DFT results

[rev-vdW-DF2] Bi2CdS4 (R-3m): stiffness matrix element C33 = 42.37 GPa, stiffness matrix element C44 = 20.08 GPa, Hill-averaged Poisson ratio = 0.267, hole effective mass mh* harmonically averaged over directions = 0.885 m0
[DFT (r2SCAN)] cinnabar CdTe (P3121): volume = 31.5 A^3/atom [experiment: CdTe (F-43m): volume 34.01 Å³/atom (diffraction)]
[PET-MAD-S 1.6 (machine-learned potential)] InAuSc2 (P4/mmm): GH = 31.24 GPa, VRH-averaged elastic modulus E = 82.38 GPa, stiffness matrix element C11 = 105.5 GPa, stiffness matrix element C12 = 52.60 GPa, stiffness matrix element C13 = 67.32 GPa, stiffness matrix element C33 = 95.07 GPa
[DFT (PBEsol)] Sn5RhU (P4/mmm): heat of formation = -0.19 eV/atom
[DFT (PBEsol)] Al5Ga2P6As (R3m), at 3 GPa: volume = 20.0 A^3/atom
[DFT-LDA] TiLi2Cl6 (P-31m) (remark: doubtful: it includes the strain energy of another functional's geometry): heat of formation = -1.89 eV/atom
[HSE06+D3(BJ)] In2ZnGeO6 (P-3m1): calculated bandgap energy = 0.52 eV
[hybrid DFT (HSE06)] cubic perovskite BiBaO3, under an applied pressure of 8 GPa: density of electronic states g(E) within roughly 0.2 eV on either side of the Fermi level = 0.116 states/eV per atom
[r2SCAN+D3(BJ)] NbOBr3 (Aem2), on the lattice of VOBr3: calculated bandgap energy = 1.80 eV
[LDA+U+SOC] YCuF6 (R-3): maximum site-projected spin moment = 1.177 μ_B, largest single-atom μ_orb (magnitude) = 0.129 μ_B
[DFT (r2SCAN)] ordered In0.25Al0.75As0.5Sb0.5 (P3m1): volume = 27.4 A^3/atom
[MS-PBEl] TiVSn2S8 (P2/m), +2% biaxial strain in the (001) plane: maximum site-projected spin moment = 1.074 μ_B
[MACE-MPA-0 (machine-learned potential)] Al2Co2Ir2FeHf (P-4m2): volume = 13.9 A^3/atom
[HISS] ordered Mg0.5Cd0.5Te (P4/mmm): volume = 27.1 A^3/atom
[DFT (PBEsol)] C40 NbSi2 (P6_222), (10-10) plane strained biaxially by +3%, remaining dimensions unchanged: calculated bandgap energy = 0.00 eV [experiment: unstrained NbSi2 (P6222): band gap 0 eV (a metal, no gap)]
[DFT (r2SCAN)] Cu6AgNi (Pmm2), (010) in-plane biaxial strain of +1%: longest Ni–X distance (X = first-shell neighbor) = 2.639 Å, out-of-plane strain normal to (010) = -0.717 %